According to GGA-PBE, CrTiMoN3 (P3m1) (constrained to the CrTiZrN3 lattice) has a net moment of 0.45 μB/atom.

Experimentally, unstrained Cu2MnSnS4 (I-42m) has a saturation moment per atom of 0.5875 μB (in a saturating field, 1.4 K, vibrating-sample magnetometry). At the WC level, stannite Cu2MnSnS4 (I-42m) (-0.75% biaxial strain in the (100) plane) shows a net moment of 0.61 μB/atom.